BaSrCrTaO6 in F-43m, at 6 GPa | mBJ (remark: not the ground state) | largest single-site spin moment (m$_{max}$): 2.692 μ_B
CdN6 in C2, at 15 GPa | r2SCAN meta-GGA (remark: without LO-TO splitting) | highest phonon wavenumber at q = 0 (without LO–TO splitting): 2260 cm-1
HfRhNiCu in Pmmm, -0.8% biaxial strain in the (001) plane | WC | near-Fermi-level density of states (DOS, window half-width ≈ 0.2 eV): 0.299 states/eV per atom | Fermi velocity averaged over the Fermi surface: 2.842 10⁵ m/s | E(ε) − E(0): 1.752 meV per atom | average of the two in-plane principal stresses (tension taken as positive): -2.716 GPa
TiCoAl$_5$ in P4/mmm | DFT-LDA | volume per atom: 15 Å^3/atom
MgZnGeO$_4$ in Imma | MACE-MPA-0+D3(BJ) (machine-learned potential) | Hill shear modulus: 70.53 GPa | Hill-averaged Young's modulus: 182.8 GPa | maximum zone-centre phonon frequency ω$_{max}$ of the modelled cell: 658.8 cm-1 | VRH Poisson's ratio: 0.296 | v$_L$ (polycrystal): 6.907 km s⁻¹ | S-wave velocity of the polycrystalline material: 3.718 km s⁻¹
Rh$_2$LiSi$_2$ in P4/mbm | HSE06 hybrid DFT | near-Fermi-level density of states (DOS, window half-width ≈ 0.2 eV): 0.173 states/eV per atom
LaAuGa$_6$ in P4/mmm | WC | volume per atom: 20 Å^3/atom
Al$_2$O$_3$ in Cmc2$_1$, +1% (001) biaxial strain | GGA-PBEsol | volume per atom: 13 Å^3/atom; vs measured: unstrained Al2O3 (R-3c): volume 8.47 Å³/atom (diffraction)
SbSeCl in P3m1 | rev-vdW-DF2 (remark: without LO-TO splitting) | highest phonon wavenumber at q = 0 (without LO–TO splitting): 219 cm-1
Mg2Zn3S2Te3 in R3m | PET-OMat-S (machine-learned potential) (remark: without LO-TO splitting) | highest phonon wavenumber at q = 0 (without LO–TO splitting): 320 cm-1
Zr$_2$Ti$_2$PbGa in I4mm | MACE-MPA-0 (machine-learned potential) | softest optical mode frequency at q = 0 (negative if unstable): 71.72 cm-1
HfSSe in P3m1 | DFT-LDA | volume per atom: 22 Å^3/atom